Computed values

anti-Ruddlesden–Popper Ca<sub>4</sub>As<sub>2</sub>O, constrained to the Ca<sub>4</sub>P<sub>2</sub>O lattice / mTASK / theoretical smallest direct gap: 2.769 eV
MgHgPb2As3P (P1), on the lattice of MgHgSn2As3P / HISS / theoretical smallest direct gap: 0.298 eV
chalcopyrite AgGaS2 (I-42d), +3% biaxial strain in the (110) plane / HSE06 / theoretical smallest direct gap: 2.122 eV / energy relative to the unstrained cell: 12.67 meV/atom / mean in-plane stress, positive in tension: 3.050 GPa; vs measured: unstrained AgGaS2 (I-42d): band gap 2.7 eV (77 K, photoluminescence excitation)
cubic NaBaScWO<sub>6</sub> (F-43m) / MS1 / theoretical smallest direct gap: 2.641 eV
trigonal CsPbTlCl<sub>6</sub> (P312) / GW (G0W0 from HSE06) / theoretical smallest direct gap: 5.018 eV
cubic perovskite KTO, ε_[110] = +0.5%, uniaxial / MGGAC / theoretical smallest direct gap: 3.364 eV; vs measured: unstrained KTaO3 (Pm-3m): smallest direct gap 4.35 eV (single crystal, spectroscopic ellipsometry)
rock-salt lead(II) telluride (Fm-3m), ε_[111] = +2.4%, uniaxial / r2SCAN+rVV10 / theoretical smallest direct gap: 0.994 eV; vs measured: unstrained PbTe (rocksalt, Fm-3m): smallest direct gap 0.32 eV (300 K, direct)
MgHgTe2 (P3m1), at 2 GPa / HSEsol / theoretical smallest direct gap: 1.046 eV
Ag2ZnSnTe4 (I-4), +0.75% biaxial strain in the (001) plane / HSE06 / theoretical smallest direct gap: 0.882 eV / energy relative to the unstrained cell: -0.068 meV/atom / mean in-plane stress, positive in tension: 0.330 GPa
orthorhombic GaAl<sub>3</sub>PAs<sub>3</sub> (Amm2) / LDA / theoretical smallest direct gap: 1.141 eV
orthorhombic InAlAsSb (Pmm2), P = 0.5 GPa / M06-SX / theoretical smallest direct gap: 0.929 eV
MgHgZn2S4 (P3m1) / PBEsol / theoretical smallest direct gap: 0.952 eV
Cs2Ag2ZrS3Se (P1) / DD-r2SCANH / theoretical smallest direct gap: 4.136 eV
cubic LiNbIrGa (F-43m) / HSE06 / theoretical smallest direct gap: 1.752 eV
cubic magnesium metasilicate perovskite / HSE06 / theoretical smallest direct gap: 5.855 eV; vs measured: MgSiO3 (enstatite, Pbca): band gap 8.8 eV (300 K, normal-incidence specular reflectance)
tetragonal K<sub>2</sub>Ba<sub>2</sub>BiSb (P-4m2), ε<sub>biax</sub> = -0.75% in the (100) plane / HSE06 / theoretical smallest direct gap: 1.476 eV
luzonite-type InGa<sub>3</sub>P<sub>4</sub> / evGW@r2SCAN / theoretical smallest direct gap: 2.244 eV
orthorhombic WMoS<sub>4</sub> (Amm2) / HSE12s+SOC / theoretical smallest direct gap: 1.838 eV; vs measured: Mo0.5W0.5S2 (alloy, P63/mmc): smallest direct gap 1.86 eV (300 K, A exciton transition energy, exciton binding not added)
monoclinic Pb<sub>4</sub>S<sub>2</sub>SeTe (Cm) / MGGAC / theoretical smallest direct gap: 1.271 eV
SiS2 (P42/nmc) / PBEsol+D3 / theoretical smallest direct gap: 1.794 eV
orthorhombic BeCd<sub>2</sub>O<sub>3</sub> (Imm2), ε<sub>biax</sub> = -0.8% in the (001) plane / HSE06 / theoretical smallest direct gap: 1.947 eV / energy relative to the unstrained cell: 0.588 meV/atom / mean in-plane stress, positive in tension: -0.966 GPa
zinc-blende CdS (F-43m), +3% biaxial strain in the (111) plane, other dimensions held / HSE06 / theoretical smallest direct gap: 1.835 eV; vs measured: unstrained CdS (zincblende, F-43m): band gap 2.53 eV (0 K, direct)
PNO (Cc), +3% biaxial strain in the (001) plane, other dimensions held / PBEsol / theoretical smallest direct gap: 5.202 eV
tetragonal MgCaGe<sub>2</sub>P<sub>4</sub> (I-4) / HSE12s / theoretical smallest direct gap: 1.613 eV